{"formula": "Sc2Au2Zn3", "sg": "#12", "xc": "HSE06", "computed E_gap [eV]": 0.0}
{"formula": "L12 TaIr3", "sg": "Pm-3m", "case": "Sc substituting for Ta, 1 in 8", "xc": "HSE06", "remark": "doubtful: it includes the strain energy of another functional's geometry", "substitution energy [eV]": -0.1}
{"formula": "Ba2LaRuO6", "sg": "#148", "case": "Nb incorporated on the Ba sublattice, 1/8 substitution", "xc": "HSE06", "remark": "not the ground state", "computed HOMO-LUMO gap [eV]": 1.027, "total magnetization of the cell [μB]": 9, "maximum local spin moment [μB]": 2.081}
{"formula": "CoPt", "sg": "P4/nmm", "experiment": "CoPt (P4/mmm): volume = 13.34 Å³/atom (diffraction)", "xc": "MEAM (force field)", "cell volume per atom [Å^3/atom]": 13}
{"formula": "VCr2Pt8", "sg": "Immm", "case": "(001) surface, 5.8 Å film", "xc": "PBEsol", "vacuum work function [eV]": 5.1}
{"formula": "Ti5Cu(100) slab", "sg": "#65", "case": "film thickness 4.0 Å", "xc": "optB88-vdW", "vacuum work function [eV]": 3.8}
{"formula": "WC-type tungsten mononitride", "case": "Rh incorporated on the W sublattice, 1/18 substitution", "xc": "PET-MAD-S 1.6 (machine-learned potential)", "substitution energy [eV]": 0.4}
{"formula": "anti-ThCr2Si2-type La2BiO2", "experiment": "a = 4.084 Å (powder)", "xc": "PBEsol", "a-axis lattice constant [angstrom]": 4.032, "unit-cell edge length c [angstrom]": 14.07}